PVO4 (I41/a) | PBEsol (remark: doubtful) | cell volume per atom 8.7 Å3/atom [experiment: PVO4 (Cmcm): volume = 10.65 Å³/atom (diffraction)]
Cd4TeSSe2 (P3m1), +3% biaxial strain in the (0001) plane | PET-MAD-S 1.6 (machine-learned potential) | cell volume per atom 30.3 Å3/atom
bcc aluminium | EAM (force field) | cell volume per atom 16.9 Å3/atom [experiment: Al (Fm-3m): volume = 16.41 Å³/atom (diffraction)]
orthorhombic Ga3Al3NSb5 (Pmm2) | PBE | cell volume per atom 26.4 Å3/atom
α-titanium | revPBE | cell volume per atom 17.8 Å3/atom [experiment: volume = 17.66 Å³/atom (diffraction)]
hexagonal TiCrP (P-62m) | r2SCAN | cell volume per atom 12.6 Å3/atom [experiment: volume = 12.96 Å³/atom (diffraction)]
tetragonal metallic silver (I4/mmm) | LDA | cell volume per atom 16.2 Å3/atom [experiment: Ag (Fm-3m): volume = 17.05 Å³/atom (293 K, diffraction)]
TiVO4 (I-4m2), -1% uniaxial strain along [001] | CHGNet 0.3.0 (machine-learned potential) | cell volume per atom 11.6 Å3/atom
rhombohedral calcium carbodiimide (R-3m), under biaxial strain of -1% in the (0001) plane | PBEsol | cell volume per atom 14.1 Å3/atom [experiment: unstrained CaCN2 (R-3m): volume = 14.54 Å³/atom (diffraction)]
HfZrO4 (Pc), -1% biaxial strain in the (001) plane | PBEsol | cell volume per atom 11.0 Å3/atom
monoclinic Mn5Ir7B3 (P2/m) | PBE | cell volume per atom 12.7 Å3/atom
tetragonal perovskite barium titanium oxide, ε_[100] = +1%, uniaxial | MACE-MPA-0 (machine-learned potential) | cell volume per atom 13.5 Å3/atom [experiment: unstrained BaTiO3 (P4mm): volume = 12.86 Å³/atom (diffraction)]
hexagonal tungsten(IV) sulfide (P63/mmc), under biaxial strain of -0.5% in the (0001) plane | PBE+D3(BJ) | cell volume per atom 17.3 Å3/atom [experiment: unstrained WS2 (P63/mmc): volume = 17.68 Å³/atom (diffraction)]
trigonal Al6P5N (P31m), under biaxial strain of -1.2% in the (0001) plane | PBEsol | cell volume per atom 18.0 Å3/atom
rhombohedral boric oxide (R-3c) | rev-vdW-DF2 | cell volume per atom 10.0 Å3/atom [experiment: B2O3 (P3121): volume = 9.05 Å³/atom (diffraction)]
D023 hafnium trialuminide | MACE-MPA-0 (machine-learned potential) | cell volume per atom 16.9 Å3/atom
L12 Ni3Ge | PET-OMat-S (machine-learned potential) | cell volume per atom 11.4 Å3/atom
trigonal AgCu (P3m1) | PET-OMAD-S (machine-learned potential) | cell volume per atom 14.2 Å3/atom
orthorhombic GeSi3 (Cmcm) | LDA | cell volume per atom 20.1 Å3/atom
rhombohedral Zn5S4Se (R3m), ε_[1-100] = +0.5%, uniaxial | Stillinger-Weber (force field) | cell volume per atom 20.5 Å3/atom
orthorhombic HfMoSi (Ima2) | PET-OMAD-S (machine-learned potential) | cell volume per atom 16.1 Å3/atom
LaRu3As2 (P6/mmm), +0.8% biaxial strain in the (0001) plane | PBEsol | cell volume per atom 17.3 Å3/atom
B20 ruthenium monosilicide, under biaxial strain of +1.5% in the (001) plane | r2SCAN | cell volume per atom 13.2 Å3/atom
monoclinic Ba2LaNbO6 (C2/m), under biaxial strain of -1% in the (001) plane | PBE | cell volume per atom 16.3 Å3/atom [experiment: unstrained Ba2LaNbO6 (C2/m): volume = 16.10 Å³/atom (diffraction)]
spinel ZnGa2O4 (Fd-3m), +3% uniaxial strain along [111] | PBEsol | cell volume per atom 10.5 Å3/atom
half-Heusler LuNiBi | PBEsol | cell volume per atom 20.9 Å3/atom
trigonal Ga3NPAs (P3m1) | PBEsol | cell volume per atom 17.9 Å3/atom
orthorhombic GeSi2O6 (C222), under biaxial strain of -1% in the (100) plane | rigid-ion Morse (force field) | cell volume per atom 14.7 Å3/atom
monoclinic CdZnS2 (Cm), ε_[001] = +0.5%, uniaxial | Stillinger-Weber (force field) | cell volume per atom 22.2 Å3/atom
NiSb3 (Im-3) | revPBE | cell volume per atom 25.2 Å3/atom
nevskite (bismuth monoselenide) | LDA | cell volume per atom 28.2 Å3/atom [experiment: BiSe (Fm-3m): volume = 26.87 Å³/atom (diffraction)]
TiPtS4 (P2/m) | rev-vdW-DF2 | cell volume per atom 18.9 Å3/atom